Q: What does revPBE0 give for Na2UO4 [No. 65]?
A: The volume is 17 Å³ per atom.
As measured, Na2UO4 (Pccn) has a volume of 14.49 Å³/atom (diffraction).

Task: estimate the OFR2 result for La2Pd2Cd [No. 127] (remark: doubtful).
Answer: density of states within about 0.2 eV of the Fermi level 0.769 states/eV per atom